Calculated properties

r²SCAN+U gives cobalt hydroxybromide (Co2(OH)3Br) (C2/m) a V/N of 11 Å³/atom.

r²SCAN gives Pd5Se8 (F-43m) a V/N of 22 Å³/atom.

r²SCAN predicts that BaZn2(BO3)2 (P212121) has a V/N of 13 Å³/atom. In experiments on it, the volume is 12.63 Å³/atom (diffraction).

r²SCAN+rVV10 predicts that Au(AsF6)2 (P-1) has a V/N of 13 Å³/atom.

r²SCAN+U predicts that MnSO3 (R-3) has a V/N of 13 Å³/atom. Measurements on MnSO3 (R-3) find a volume of 12.82 Å³/atom (diffraction).

r²SCAN+U predicts that ε-titanium(II) oxide has a V/N of 10 Å³/atom. As measured, TiO (Fm-3m) has a volume of 9.89 Å³/atom (diffraction).

r²SCAN gives Th2N2Se (P-3m1) a V/N of 20 Å³/atom.

r²SCAN+rVV10 predicts that Na2ZnBr4 (Pnma) has a V/N of 29 Å³/atom. In experiments on it, the volume is 29.81 Å³/atom (diffraction).

r²SCAN gives BiGeF7 (P21) a V/N of 14 Å³/atom.

r²SCAN gives Ba2InO3Cl (P4/nmm) a V/N of 19 Å³/atom.

r²SCAN+rVV10 gives Sc5Bi4Se (I4/mmm) a V/N of 26 Å³/atom.

r²SCAN gives LiBaF3 (Pm-3m) a V/N of 13 Å³/atom.

r²SCAN predicts that BaTa2O3(PO4)2 (R-3m) has a V/N of 15 Å³/atom.

r²SCAN+U predicts that Sr2InMoO6 (P21/c) has a V/N of 13 Å³/atom.

r²SCAN predicts that ThAl4C4 (I4/m) has a V/N of 13 Å³/atom.

r²SCAN+rVV10 gives InSb3S6 (P21/m) a V/N of 28 Å³/atom.

r²SCAN+U predicts that LaNiIrO6 (P312) has a V/N of 13 Å³/atom.

r²SCAN gives double perovskite LiBa2ReO6 a V/N of 13 Å³/atom.

r²SCAN predicts that La3SnO6 (R-3) has a V/N of 18 Å³/atom.

r²SCAN gives Mg3ReH7 (P63/mmc) a V/N of 10 Å³/atom.

r²SCAN+U gives α′-NaV2O5 a V/N of 12 Å³/atom. In the lab, it shows a volume of 12.12 Å³/atom (diffraction).

r²SCAN predicts that Sc3InS6 (R3) has a V/N of 21 Å³/atom.

r²SCAN+rVV10 gives Sr(H2PO2)2 (C2/c) a V/N of 12 Å³/atom. As measured, it has a volume of 12.49 Å³/atom (293 K, diffraction).

r²SCAN+rVV10 gives cesium enneachlorodithallate(III) (Cs3Tl2Cl9) (R-3c) a V/N of 30 Å³/atom. Measurements on it find a volume of 30.91 Å³/atom (diffraction).